Ge₂InSbTe₅ (P3m1)
functional: SCAN
remark: doubtful: the gap is so narrow that the bands may be crossed or inverted
theoretical lowest direct bandgap: 0.670 eV

AsBGaSb (R3m)
functional: GGA-PBEsol
theoretical lowest direct bandgap: 0.843 eV

Al₂BInN₄ (P3m1)
functional: GGA-PBE
theoretical lowest direct bandgap: 1.149 eV

zinc metasilicate (ZnSiO₃) (R32)
functional: GGA-PBEsol
theoretical lowest direct bandgap: 3.575 eV

CdAs2 (I4122), +2% biaxial strain in the (001) plane
functional: PBE0
theoretical lowest direct bandgap: 2.281 eV

Al3P2As (P3m1), +1.6% biaxial strain in the (0001) plane
functional: PBE0@PBE
theoretical lowest direct bandgap: 3.634 eV

cubic zirconium(IV) oxide, external pressure of 5 GPa
functional: GW (G₀W₀@LDA)
theoretical lowest direct bandgap: 5.313 eV
expt.: ZrO2 (monoclinic, P21/c) at ambient pressure: smallest direct gap 5.3 eV (electron energy loss spectroscopy)

KH (Fm-3m)
functional: HSE06@PBE
theoretical lowest direct bandgap: 4.501 eV

titanium orthosilicate (TiSiO₄) (Cmmm)
functional: GW (G₀W₀@PBE)
theoretical lowest direct bandgap: 2.871 eV

rutile titanium(IV) oxide, external pressure of 2.5 GPa
functional: GFN1-xTB (tight binding)
theoretical lowest direct bandgap: 1.486 eV
expt.: TiO2 (rutile, P42/mnm) at ambient pressure: smallest direct gap 3.2 eV

Pb3Hg3Se2Te4 (P3m1)
functional: GGA-PBEsol
theoretical lowest direct bandgap: 0.188 eV

Ge₃Si (P-4m2)
functional: revPBE
theoretical lowest direct bandgap: 0.708 eV

Cd₄S₃Se (Pmm2), (001) plane strained biaxially by +1.6%, remaining dimensions unchanged
functional: revPBE
theoretical lowest direct bandgap: 0.868 eV

hafnium zirconate (HfZrO₄) (P-3m1), [1-100], [11-20] shear strain component = +6.75%
functional: PBE+D3(BJ)
theoretical lowest direct bandgap: 4.121 eV

MgO₂Zn (P-6m2), -1.5% (10-10) biaxial strain
functional: GW (G₀W₀@LDA)
theoretical lowest direct bandgap: 4.143 eV
expt.: MgO2Zn (alloy, P63mc): band gap 4.5 eV (film)

AsBrCuGa (I2₁2₁2₁), [100], [010] shear strain component = +1.12%
functional: HSE
theoretical lowest direct bandgap: 1.169 eV

Cd₄HgTe₅ (R3m), +1.6% (0001) biaxial strain
functional: r²SCANh
theoretical lowest direct bandgap: 0.913 eV
expt.: unstrained Cd4HgTe5 (alloy, F-43m): band gap 1.05 eV (300 K, optical transmission)

N₂SrV (P2₁/c)
functional: vdW-DF-cx
remark: doubtful: the gap is so narrow that the bands may be crossed or inverted
theoretical lowest direct bandgap: 0.189 eV

Ge₃N₈Si₃ (Imm2), +0.75% (100) biaxial strain
functional: r²SCAN
theoretical lowest direct bandgap: 2.672 eV

double perovskite caesium silver indium bromide, external pressure of 4.5 GPa
functional: PBE0
theoretical lowest direct bandgap: 1.807 eV
expt.: Cs2AgInBr6 (Fm-3m) at ambient pressure: optical gap 2.36 eV (powder, diffuse reflectance)

In3Al2P4Sb (Cm)
functional: HSE
theoretical lowest direct bandgap: 1.598 eV

NaLiAl2O4 (Pc), +2% biaxial strain in the (100) plane, other dimensions held
functional: GGA-PBE
theoretical lowest direct bandgap: 4.122 eV

Ba2TiSnO6 (Pmm2), at 3 GPa
functional: revPBE
theoretical lowest direct bandgap: 2.236 eV

cubic barium metatitanate (Pm-3m), [001], [110] shear strain component = +3.38%
functional: PBEsol0
theoretical lowest direct bandgap: 3.677 eV
expt.: unstrained BaTiO3 (Pm-3m): band gap 3.41 eV (thermal gap from high-temperature equilibrium conductivity (above 600 C), conductivity minimum vs PO2)

BrCa₂I₃ (P3m1)
functional: r²SCAN+D3(BJ)
theoretical lowest direct bandgap: 4.691 eV

sillimanite (Al₂O₅Si) (Pnma), (100) plane strained biaxially by +1.6%, remaining dimensions unchanged
functional: mBJ
theoretical lowest direct bandgap: 6.994 eV
expt.: unstrained Al2O5Si (Pnma): band gap 9.1 eV (single crystal, XPS valence edge plus core-level electron energy loss onset)

corundum-type diindium trioxide (R-3c)
functional: HSE06@PBE
theoretical lowest direct bandgap: 2.681 eV
expt.: In2O3 (cubic, Ia-3): band gap 2.8 eV (direct)

scandium orthotantalate (ScTaO₄) (Cmmm)
functional: HSE03
theoretical lowest direct bandgap: 3.917 eV

RbAlH4 (I-4m2)
functional: HSE06@PBE
theoretical lowest direct bandgap: 5.353 eV

Na3PAs2Br2 (Fmm2)
functional: HSE
theoretical lowest direct bandgap: 1.444 eV

N₂OSiZr (Cc)
functional: HSE06+D3(BJ)-ATM
theoretical lowest direct bandgap: 4.709 eV

O₈SiSn₃ (P3m1)
functional: HSE06@PBE
theoretical lowest direct bandgap: 3.566 eV